Simulation summary

| crystal | space group | system | theory | remark | largest spin moment on one atom [μB] | measured |
|---|---|---|---|---|---|---|
| triclinic SnGe3Se2Te2 | #1 | V_Te^0 defect (next to 5 Ge and 1 Sn), 32-atom cell | HSE06 | - | 0.000 | - |
| hexagonal Li3P | - | Ge_P defect, under +2% of biaxial strain in the (0001) plane, 5.56% Ge | r²SCAN+D3(BJ)-ATM | - | 0.175 | - |
| Mg4GeSiO8 | Ima2 | Na substituting for Mg (site 1 of 4), 1 in 8 | PBE | - | 0.200 | - |
| WSeS | P-6m2 | Bi substituting for S (site 2 of 2), 1 in 12 | vdW-DF | - | 0.242 | - |
| rhombohedral Sr2LaRuO6 | #148 | - | PBE | not the ground state | 1.912 | - |
| orthorhombic Fe3CoF8 | #65 | - | PBEsol | doubtful: the moment doesn't fit the electron count, so bands are partly filled on this k-mesh | 3.646 | - |
| MnGeO3 ilmenite | - | - | PBEsol | - | 4.377 | ordered moment = 4.6 μB (for Mn, 4.2 K, time-of-flight neutron powder diffraction) |
| O3-type NaCrS2 | R-3m | - | PBEsol | - | 2.703 | ordered moment = 3 μB (O3-type layered, rhombohedral, for Cr, quoted experimental value) |
| rhombohedral MnBi2Se2Te2 | #166 | nanosheet, 2 layers | LDA (VWN) | - | 4.200 | - |
| trigonal Cs2TiF6 | #164 | O_F defect, 8.33% O | PBEsol | doubtful | 0.751 | - |
| cubic EuB6(110) surface | #221 | 5.8 Å film | PBEsol | - | 6.640 | - |
| tetragonal YVO4 | #141 | Cd_Y defect, 25% Cd | rSCAN | - | 0.088 | - |
| rhombohedral EuSrAsI(11-20) surface | #160 | 8.9 Å film | HSE06 | - | 6.751 | - |
| rhombohedral KTiSe2(11-20) surface | #160 | 3.7 Å film | LDA | - | 1.124 | - |
| rhombohedral CrBr3 | #148 | nanosheet, 2 layers | LDA+U | - | 3.022 | - |
| hexagonal Mn3Sn | #194 | - | PBE | - | 1.580 | ordered moment = 3 μB (for Mn, by neutron diffraction) |